Formula	Symmetry	expt.	Functional	Volume [Å³/atom]
Ca₂Ni₆Cu₃Ag	Imm2	-	PET-OMat-S (machine-learned potential)	14.7
In4Bi2SeS	F222	-	PET-OMat-S (machine-learned potential)	28.2
TbB₁₂	Fm3̄m	-	r²SCAN	8.0
CaPd₄Ga₆	P6̄m2	-	PBEsol	16.7
Ca6HfS8	Fm-3m	-	r²SCAN	24.1
Hf₃Zr₅O₄	Imm2	-	PBEsol	15.4
Hf₃Zn₂	P4/mmm	-	PET-MAD-S 1.6 (machine-learned potential)	18.6
Sr₂In₂O₅	C2/m	Sr2In2O5 (Ima2): volume = 15.46 Å³/atom (diffraction)	r²SCAN+rVV10	14.7
Cd₃Hg₂S₄Se	I4̄m2	-	PET-MAD-S 1.6+D3(BJ) (machine-learned potential)	26.0
BaTl₂Mo₂O₈	R3̄m	-	SevenNet-0 (machine-learned potential)	19.4
Hf3Sc3Ru4Ga2	I4/mmm	-	HSE06	17.2
Lu2AlGaC2	Pm	-	PBEsol	14.8